At the r2SCAN meta-GGA level, SnCaTeO₆ (P312, trigonal) shows a no of 1.887 and a n (E ∥ c) of 1.712.

According to r²SCAN and r²SCAN+rVV10, Ba2MgBi2 (Cmc21) has a n (E ∥ a) of 3.223, a refractive index for polarisation parallel to the b-axis of 3.126 and a n (E ∥ c) of 3.175.

According to r2SCAN meta-GGA, GaInMgTe₄ (I4̄, tetragonal) has a no of 2.775 and a n (E ∥ c) of 2.807.

According to r2SCAN meta-GGA, CuMg2InS4 (I-42m) has a no of 2.365 and a n (E ∥ c) of 2.256.

At the r2SCAN meta-GGA level, cesium neodymium tetraphosphate (P2₁, monoclinic) shows a refractive index for polarisation parallel to the b-axis of 1.559, a refractive index for light polarized at θ = 16° from z and φ = 0° from x of 1.561 and a refractive index for light polarized at θ = 74° from z and φ = 180° from x of 1.566.

According to r2SCAN meta-GGA, potassium diselenide (P6̄2m, hexagonal) has a no of 1.712 and a n (E ∥ c) of 2.093.

According to r2SCAN meta-GGA, zinc diarsenide (I4₁22, tetragonal) has a no of 3.721 and a n (E ∥ c) of 3.894.

According to r2SCAN meta-GGA, Ga₂Ag₂TeS₃ (C2, monoclinic) has a refractive index for light polarized at θ = 85° from z and φ = 180° from x of 2.618, a refractive index for polarisation parallel to the b-axis of 2.655 and a refractive index for light polarized at θ = 5° from z and φ = 0° from x of 2.716.

At the r2SCAN meta-GGA level, AlMg₂CuSe₄ (I4̄2m, tetragonal) shows a no of 2.345 and a n (E ∥ c) of 2.280.

At the r2SCAN meta-GGA level, bismuth titanate (Pc, monoclinic) shows a refractive index for light polarized at θ = 64° from z and φ = 0° from x of 2.461, a refractive index for light polarized at θ = 26° from z and φ = 180° from x of 2.475 and a refractive index for polarisation parallel to the b-axis of 2.559. Experimentally, Bi4Ti3O12 (phase not stated) has a refractive index of 2.6725 (at 589 nm).

According to r2SCAN meta-GGA, SnMg₂SiN₄ (I4̄2m, tetragonal) has a no of 2.277 and a n (E ∥ c) of 2.105.

According to r2SCAN meta-GGA, Sr4Mg3F14 (P-62m) has a no of 1.475 and a n (E ∥ c) of 1.466.

At the r2SCAN meta-GGA level, zinc sulfide (P3m1, trigonal) shows a no of 2.326 and a n (E ∥ c) of 2.332. In experiments on ZnS (wurtzite, P63mc), the refractive index is 2.36 (at 589 nm, in the basal plane) and the refractive index is 2.35 (single crystal, at 671 nm, along c, artificial crystals, microscope).

According to r2SCAN meta-GGA, Mg3MoO6 (R3) has a no of 2.070 and a n (E ∥ c) of 2.046.

At the r2SCAN meta-GGA level, Na₃B₃O₈H₄ (Cc, monoclinic) shows a refractive index for light polarized at θ = 21° from z and φ = 180° from x of 1.493, a refractive index for polarisation parallel to the b-axis of 1.529 and a refractive index for light polarized at θ = 69° from z and φ = 0° from x of 1.530.

According to r²SCAN and r²SCAN+rVV10, LiReO2F4 (P-421m) has a no of 1.621 and a n (E ∥ c) of 1.622.

At the r2SCAN meta-GGA level, GaAlN2 (I-42d) shows a no of 2.191 and a n (E ∥ c) of 2.188.

At the r2SCAN meta-GGA level, tetragonal barium magnesium disilicate shows a no of 1.669 and a n (E ∥ c) of 1.699.

According to r2SCAN meta-GGA, GaSiAsSe (P3m1, trigonal) has a no of 3.010 and a n (E ∥ c) of 2.521.

According to r2SCAN meta-GGA, Rb6HgSe4 (P63mc) has a no of 1.964 and a n (E ∥ c) of 1.987.

According to r2SCAN meta-GGA, CdMgTe₂ (Cm, monoclinic) has a refractive index for light polarized at θ = 55° from z and φ = 0° from x of 2.450, a refractive index for light polarized at θ = 35° from z and φ = 180° from x of 2.454 and a refractive index for polarisation parallel to the b-axis of 2.468.

At the r2SCAN meta-GGA level, CuLa₃GeSe₇ (P6₃, hexagonal) shows a no of 2.838 and a n (E ∥ c) of 2.796.

According to r2SCAN meta-GGA, Al5O3N3 (Pmm2) has a n (E ∥ a) of 1.858, a refractive index for polarisation parallel to the b-axis of 1.799 and a n (E ∥ c) of 1.839.

According to r2SCAN meta-GGA, ScAgSeS (R3m, rhombohedral) has a no of 2.834 and a n (E ∥ c) of 2.822.

According to r²SCAN and r²SCAN+rVV10, Re₂O₁₃S₂ (Pba2, orthorhombic) has a n (E ∥ a) of 1.810, a refractive index for polarisation parallel to the b-axis of 1.874 and a n (E ∥ c) of 1.685.

According to r2SCAN meta-GGA, CuPt-ordered AlGaAs₂ has a no of 3.137 and a n (E ∥ c) of 3.114.

According to r2SCAN meta-GGA, α-Bi₂O₅Se has a n (E ∥ a) of 2.127, a refractive index for polarisation parallel to the b-axis of 2.183 and a n (E ∥ c) of 2.250.

At the r2SCAN meta-GGA level, GaBiO₃ (Pmc2₁, orthorhombic) shows a n (E ∥ a) of 2.390, a refractive index for polarisation parallel to the b-axis of 2.219 and a n (E ∥ c) of 2.195.

According to r2SCAN meta-GGA, AlZnAsS (R3m, rhombohedral) has a no of 2.604 and a n (E ∥ c) of 2.590.

According to r²SCAN and r²SCAN+rVV10, Zn₄TeSe₃ (R3m, rhombohedral) has a no of 2.616 and a n (E ∥ c) of 2.610.

At the r2SCAN meta-GGA level, Ga₅PdLa₃O₁₄ (P321, trigonal) shows a no of 2.040 and a n (E ∥ c) of 2.104.

At the r²SCAN and r²SCAN+rVV10 level, silver cyanide (R3m, rhombohedral) shows a no of 1.767 and a n (E ∥ c) of 2.138. When AgCN (R3m) is measured, the refractive index is 1.685 (at 589 nm, in the basal plane) and the refractive index is 1.94 (at 589 nm, along c, 298 K).